First-principles data

evGW0@PBEsol gives Br4 Rb2 Te1 [I4/mmm] (at the lattice parameters of Rb2SeBr4) a calculated minimum direct band gap of 4.236 eV.

rSCAN gives Cs1 H1 K1 Sb1 [P3m1] (remark: doubtful: it includes the strain energy of another functional's geometry) a formation energy from the elements of -0.37 eV per atom.

HSE06 predicts that N1 V1 W1 [Imma] has a formation energy from the elements of -0.57 eV per atom.

LDA gives Ga1 Sb1 Se2 Te1 [Cm] (remark: doubtful: it includes the strain energy of another functional's geometry) a formation energy from the elements of -0.26 eV per atom.

GGA-PBEsol gives Fe1 Ni2 Te4 [C2/m] a formation energy from the elements of -0.19 eV per atom.

PBEsol on HSE06 bands + spin-orbit coupling predicts that Na1 S1 Se1 Y1 [R3m] has an isotropic average of the electron mobility at room temperature of 36.41 cm² V⁻¹ s⁻¹, an electron mobility perpendicular to the c axis at room temperature of 39.84 cm² V⁻¹ s⁻¹ and a μ_n (∥ c, T = 300 K) of 29.56 cm² V⁻¹ s⁻¹.

GW (G0W0 from HSE06) gives Br2 Ca1 Hg1 [R-3m] a calculated minimum direct band gap of 6.317 eV.

HSE06+D3(BJ) predicts that S3 Se1 Te2 V3 [Cm] (at the lattice parameters of Mo3S3SeTe2) has a largest local spin magnetic moment μ_spin of 1.207 μ_B.

MACE-MPA-0+D3(BJ) (machine-learned potential) predicts that Bi1 Ge1 Se1 Te2 [C2] has a compression modulus of 29 GPa.

HSE06+BSE gives wurtzite MgTe ([11-20], [0001] shear strain component = +4.5%) a real part of the complex refractive index at 589 nm with excitonic effects of 2.746.

HISS gives Ge1 P1 Ta1 [P4/nmm] a density of states N(E) averaged over approximately E_F ± 0.2 eV of 0.118 states/eV per atom.

rev-vdW-DF2 gives Al2 Cu1 Pd1 [P4/mmm] (at the lattice parameters of PdCuZn2) (remark: without LO-TO splitting) a highest optical phonon frequency at Γ of 340 cm^-1.

r²SCAN gives Sc1 Zr2 [I4/mmm] an atomic volume of 23.6 Å³/atom.

HISS gives Cd5 S4 Te2 Zn1 [P3m1] an electron band mass of 0.17 m_e.

In the lab, Sn (Fd-3m) shows a volume of 34.19 Å³/atom (diffraction). GFN1-xTB (tight binding) gives diamond cubic Sn an atomic volume of 34.4 Å³/atom.

GGA-PBEsol predicts that Ca1 Cu2 Ti1 [P4/mmm] has a compression modulus of 79 GPa.

r2SCAN+rVV10+SOC predicts that In2Al2N3P [Pmm2] has a formation energy from the elements of -0.61 eV per atom.

r²SCAN gives Co1 Ga2 Se4 [I-42m] (under biaxial strain of -0.75% in the (001) plane) an atomic volume of 23.6 Å³/atom.

GGA-PBEsol predicts that Ga3AlAs2Sb2 [R3m] (-2% uniaxial strain along [1-100]) has a min. optical phonon freq. at Γ (imag. as negative) of 37.45 cm^-1.

When AgAlSe2 (I-42d) is measured, the volume is 23.83 Å³/atom (diffraction). HSE06 predicts that AgAlSe2 [P3m1] has an atomic volume of 21.4 Å³/atom.

MS0 predicts that Ga2 Mg6 N1 [Fm-3m] has an atomic volume of 17.7 Å³/atom.

PET-OMat-S (machine-learned potential) gives C1 Hf1 In1 Ti2 [P4/mmm] a G_H of 80.92 GPa, a VRH-averaged elastic modulus E of 204.0 GPa, a C11 of 269.9 GPa, a C12 of 87.53 GPa, a C13 of 71.71 GPa and a C33 of 276.5 GPa.

When RuAl (Pm-3m) is measured, the volume is 13.39 Å³/atom (diffraction). PET-MAD-S 1.6 (machine-learned potential) predicts that CsCl-type RuAl has an atomic volume of 13.2 Å³/atom.

r²SCAN gives stannite Cu2ZnSiTe4 [I-42m] (under biaxial strain of -1.2% in the (100) plane) (remark: without LO-TO splitting) a highest optical phonon frequency at Γ of 350 cm^-1.

GGA-PBEsol gives TiAlSb [P4/nmm] (on the lattice of TiGaSb) a ρ_0λ along c of 15.23 10⁻¹⁶ Ω m².

r²SCAN gives La2CuNi2 [Immm] an atomic volume of 19.6 Å³/atom.

HISS gives Ir3 Sr1 Ti2 [P4/mmm] a density of states N(E) averaged over approximately E_F ± 0.2 eV of 0.467 states/eV per atom.

GAM gives Hf4 Pd1 Zn1 [Cmmm] a density of states N(E) averaged over approximately E_F ± 0.2 eV of 0.425 states/eV per atom.

MACE-MPA-0 (machine-learned potential) predicts that Zr4PtAg [P4/mmm] has a formation energy from the elements of -0.41 eV per atom.

Experiment gives unstrained Co2FeAl (L2_1, Fm-3m) a saturation moment per atom of 1.32 μB (4 K). GGA-PBEsol predicts that Co2FeAl [Fm-3m] (+1.5% uniaxial strain along [111], other dimensions held) has a magnetic moment per atom of 1.24 μB per atom.

LDA predicts that Cs1 I4 K2 Rb1 [P2/m] (remark: without LO-TO splitting) has a highest optical phonon frequency at Γ of 129 cm^-1.

GGA-PBEsol predicts that Ag2 Hg1 Se2 Sn1 Te2 [Fmm2] has a compression modulus of 48 GPa.